Calculated properties

RhCoAs (Pnma, No. 62) by GGA-PBE => lattice constant a 5.949 Å, lattice constant b 3.788 Å, lattice constant c 7.009 Å, density 9.957 g/cm³, mean distance to the nearest neighbour 2.360 Å, shortest distance between two atoms 2.303 Å [experiment: a = 5.918, b = 3.746, c = 7.029 Å (diffraction, on the paper's own axes)]
ordered In0.75Al0.25P (P-4m2, No. 115) by GGA-PBEsol => lattice constant a 4.083 Å, lattice constant c 11.53 Å
Ga2TeSe, sheet by GGA-PBEsol => lattice constant a 3.907 Å, height between the outermost atoms 4.890 Å
LiCd5O3F5 (R3m, No. 160), In(Cd) center (next to 1 F and 3 O), substituted fraction x = 1/10 by GGA-PBEsol => lattice constant a 6.667 Å, lattice constant c 16.18 Å, mean distance from the doped site to its 4 nearest neighbours 2.085 Å, change in volume per atom -0.714 %
Ti3Ta2Si3 (Ama2, No. 40) by r²SCAN => lattice constant a 5.162 Å, lattice constant b 7.481 Å, lattice constant c 12.96 Å
ZrSi5C6 (R3, No. 146) by GGA-PBE => lattice constant a 5.573 Å, lattice constant c 15.16 Å
CoCu (C2/m, No. 12) by GGA-PBE => lattice constant a 9.103 Å, lattice constant b 2.523 Å, lattice constant c 4.430 Å, density 8.828 g/cm³, mean distance to the nearest neighbour 2.450 Å, β of the conventional cell 115.1 °
PVO4 (I-4, No. 82) by GGA-PBE => lattice constant a 5.234 Å, lattice constant c 7.631 Å, density 2.318 g/cm³, mean distance to the nearest neighbour 1.609 Å, shortest distance between two atoms 1.552 Å
LiYSe2 (R-3m), Zr substituting for Y, 14.3% Zr by r²SCAN => lattice constant a 4.018 Å, lattice constant c 19.41 Å, mean distance from the doped site to its 6 nearest neighbours 2.748 Å, change in volume per atom -2.067 %
Sc2In (P6_3/mmc, No. 194) by GGA-PBEsol => lattice constant a 4.988 Å, lattice constant c 6.197 Å, density 5.092 g/cm³, mean distance to the nearest neighbour 2.953 Å, shortest distance between two atoms 2.880 Å [experiment: a = 5.05, c = 6.3 Å (powder)]
ordered Hg0.5Zn0.5Se (P3m1, No. 156), In(Zn) center (site 2 of 2), substituted fraction x = 1/8 by GGA-PBE => lattice constant a 4.270 Å, lattice constant c 14.09 Å, mean distance from the doped site to its 4 nearest neighbours 2.695 Å, change in volume per atom 2.483 %
ordered Sn0.2Si0.3Ge0.5 (Cm, No. 8), B(Si) center (site 3 of 3), substituted fraction x = 1/9 by GGA-PBEsol => lattice constant a 6.960 Å, lattice constant b 4.021 Å, lattice constant c 16.86 Å, mean distance from the doped site to its 4 nearest neighbours 2.163 Å, change in volume per atom -3.344 %
α-Si3N4 (P31c), C substituting for N (site 4 of 4), 1 in 16 by GGA-PBEsol => lattice constant a 7.811 Å, lattice constant c 5.639 Å, mean distance from the doped site to its 3 nearest neighbours 1.813 Å, change in volume per atom 1.024 %
Cu3Ge (copper germanide) (P-6m2, No. 187), As(Ge) center, substituted fraction x = 1/9 by GGA-PBEsol => lattice constant a 2.697 Å, lattice constant c 8.192 Å, mean distance from the doped site to its 12 nearest neighbours 2.668 Å, change in volume per atom 0.427 %
MnZn (Pm-3m, No. 221), Ga(Zn) center, with 25% gallium by GGA-PBEsol => lattice constant a 2.929 Å, mean distance from the doped site to its 8 nearest neighbours 2.537 Å, change in volume per atom -0.716 %
PbCdTe2 (R-3m) by GGA-PBE => lattice constant a 4.480 Å, lattice constant c 21.87 Å, density 7.532 g/cm³, mean distance to the nearest neighbour 3.121 Å, shortest distance between two atoms 3.075 Å